According to r²SCAN, the gallium aluminum nitride GaAlN2 (P3m1) (+2% biaxial strain in the (11-20) plane) has a harmonic mean of the directional hole effective masses of 0.578 m0, an E_strained − E_unstrained of 11.25 meV/atom and an average in-plane stress (σ_xx + σ_yy)/2 (tensile > 0) of 8.316 GPa.
At the LDA level, Li2CN2 (I4/mmm) (+3% biaxial strain in the (001) plane) shows a harmonic mean of the directional hole effective masses of 1.079 m0, an E_strained − E_unstrained of 3.799 meV/atom and an average in-plane stress (σ_xx + σ_yy)/2 (tensile > 0) of 2.005 GPa.
According to LDA, stishovite (SiO2) has a harmonic mean of the directional hole effective masses of 1.241 m0.
At the PBE+D3 level, 3R-AgInO2 (+3.6% biaxial strain in the (0001) plane) (remark: doubtful: the gap is so narrow that the bands may be inverted) shows a harmonic mean of the directional hole effective masses of 1.819 m0.
According to r²SCAN, Ba2InVO6 (Fm-3m) (remark: doubtful) has a harmonic mean of the directional hole effective masses of 1.393 m0.
At the AM05 level, zinc-blende ZnS (F-43m) shows a harmonic mean of the directional hole effective masses of 0.364 m0. When it is measured, the hole mass is 0.59 m_e (zincblende, 300 K).
According to PBEsol, the lithium copper antimonide Li2CuSb (F-43m) (+2% uniaxial strain along [111], other dimensions held) has a harmonic mean of the directional hole effective masses of 0.138 m0, an E_strained − E_unstrained of 2.373 meV/atom and a stress along the uniaxial loading direction (positive for tension) of 2.610 GPa.
At the PBEsol level, C3 Si2 Ti1 (I-4m2) (+1% biaxial strain in the (001) plane) shows a harmonic mean of the directional hole effective masses of 0.726 m0, a Hill-averaged shear modulus G_H of 85.45 GPa, an aggregate Young's modulus Y (VRH) of 223.1 GPa, an elastic tensor component C11 of 388.5 GPa and an elastic tensor component C12 of 48.78 GPa.
At the PBEsol level, F6 Na1 Sb1 (Fm-3m) (remark: doubtful) shows a harmonic mean of the directional hole effective masses of 5.140 m0.
At the PBE level, rocksalt LiCl (Fm-3m) (at 4 GPa) shows a harmonic mean of the directional hole effective masses of 1.249 m0.
According to PBEsol, C1 N1 Na1 O1 (R3m) (+2% biaxial strain in the (0001) plane) has a harmonic mean of the directional hole effective masses of 2.525 m0, a Hill-averaged shear modulus G_H of 6.11 GPa, an aggregate Young's modulus Y (VRH) of 16.87 GPa, an elastic tensor component C11 of 31.10 GPa and an elastic tensor component C12 of 10.70 GPa.
According to rSCAN, cubic perovskite CsCdF3 (Pm-3m) (+1% biaxial strain in the (001) plane) (remark: doubtful) has a harmonic mean of the directional hole effective masses of 0.979 m0.
At the PBE level, the hafnium nickel germanide HfNiGe (F-43m) (-1.2% biaxial strain in the (001) plane) shows a harmonic mean of the directional hole effective masses of 0.504 m0, an E_strained − E_unstrained of 3.393 meV/atom and an average in-plane stress (σ_xx + σ_yy)/2 (tensile > 0) of -3.524 GPa.
At the revPBE level, BAl2P2As (I-4m2) shows a harmonic mean of the directional hole effective masses of 0.298 m0.
At the GLLB-SC level, diamond (C) (+1.6% uniaxial strain along [001]) shows a harmonic mean of the directional hole effective masses of 0.336 m0. Measurements on C (diamond, Fd-3m) find a hole mass of 1.1 m_e (single crystal, effective mass from Hall data, natural p-type, Hall measurements).
At the LDA level, ZnO (F-43m) shows a harmonic mean of the directional hole effective masses of 0.355 m0. Experiment gives ZnO (P63mc) a hole mass of 0.59 m_e (overall value).
According to LDA, CaAl2Si2-type BaMg2As2 has a harmonic mean of the directional hole effective masses of 0.249 m0.
According to PBEsol, the rubidium tin arsenide RbSnAs (P63mc) has a harmonic mean of the directional hole effective masses of 0.265 m0, a Hill-averaged shear modulus G_H of 16.57 GPa, an aggregate Young's modulus Y (VRH) of 41.36 GPa, an elastic tensor component C11 of 52.62 GPa and an elastic tensor component C12 of 18.34 GPa.
According to PBE, NaCl-type SrS has a harmonic mean of the directional hole effective masses of 0.526 m0.
According to PBE, intermetallic CaMg2Bi2 (P-3m1) has a harmonic mean of the directional hole effective masses of 0.092 m0. In experiments on it, the hole mass is 0.46 m_e (single crystal, density-of-states mass from room-temperature Seebeck and Hall data).
According to PBE, the yttrium gallium nitride YGaN2 (P-4m2) (+1.5% biaxial strain in the (110) plane) has a harmonic mean of the directional hole effective masses of 1.409 m0.
According to PBEsol, B2 Ga1 N2 P1 (I-4m2) has a harmonic mean of the directional hole effective masses of 0.331 m0, a Hill-averaged shear modulus G_H of 163.9 GPa, an aggregate Young's modulus Y (VRH) of 391.5 GPa, an elastic tensor component C11 of 447.1 GPa and an elastic tensor component C12 of 38.46 GPa.
According to GFN1-xTB (tight binding), 3C-SiC (F-43m) (+2% uniaxial strain along [001]) (remark: doubtful) has a harmonic mean of the directional hole effective masses of 0.734 m0. When unstrained SiC (3C, F-43m) is measured, the hole mass is 0.45 m_e.
According to PBEsol, BN (F-43m) (+1% biaxial strain in the (110) plane) has a harmonic mean of the directional hole effective masses of 0.519 m0, an E_strained − E_unstrained of 3.489 meV/atom and an average in-plane stress (σ_xx + σ_yy)/2 (tensile > 0) of 9.866 GPa.